DFT results

N12 gives VWZr2C4 [#166] a formation energy of -0.51 eV per atom.
DFT (r2SCAN) predicts that Ba2Pd6GeAs [#166] has a lattice constant a of 6.709 Å, a lattice constant c of 16.75 Å, a density of 8.092 g/cm³ and a mean distance to the nearest neighbour of 2.618 Å.
PET-OMAD-S (machine-learned potential) predicts that In4Al3N6Sb [#160] has an elastic constant C11 of 179.0 GPa, an elastic constant C12 of 89.96 GPa, an elastic constant C13 of 68.58 GPa, an elastic constant C33 of 125.3 GPa and an elastic constant C44 of -18.36 GPa.
SevenNet-l3i5 (machine-learned potential) gives Sr3WO6 [C2/m] (+1% biaxial strain in the (010) plane) an energy relative to the unstrained cell of 1.824 meV/atom and a mean in-plane stress, positive in tension of 1.858 GPa.
DFT-PBEsol predicts that calcium molybdate [#125] (remark: doubtful: two programs disagree under PBEsol) has an extinction coefficient at 193 nm of 0.885.
DFT-PBEsol gives Sr3SiN3 [#148] (remark: doubtful: the gap is so narrow that the bands may be inverted) a hole mass (harmonic mean over directions) of 0.576 m_e.
EV93 predicts that Cd2Mg4S3Se3 [#156] has a hole mass (harmonic mean over directions) of 0.546 m_e.
rev-vdW-DF2 gives Mo2VSe2Te4 [P3m1] a largest spin moment on one atom of 0.890 μB.
AM05 gives silver antimony telluride [#65] a volume of 26.9 Å³ per atom. In the lab, AgSbTe2 (P4/mmm) shows a volume of 27.91 Å³/atom (293 K, diffraction).
PET-OMAD-S (machine-learned potential) predicts that Sc2Bi2TeSe [#99] has an elastic constant C11 of 105.4 GPa, an elastic constant C12 of 72.00 GPa, an elastic constant C13 of 32.63 GPa, an elastic constant C33 of 110.5 GPa and an elastic constant C44 of -20.98 GPa.
rSCAN gives palladium monotelluride [#186] a density of states within about 0.2 eV of the Fermi level of 0.823 states/eV per atom and an energy relative to the P63/mmc structure of 204.2 meV/atom.
hybrid DFT (HSE06) gives RuCo2NiAl4 [#123] (ε_biax = +2.4% in the (100) plane, all other strains zero) a density of states within about 0.2 eV of the Fermi level of 0.225 states/eV per atom, a spin polarisation near the Fermi level of 10.08 % and a largest spin moment on one atom of 1.361 μB.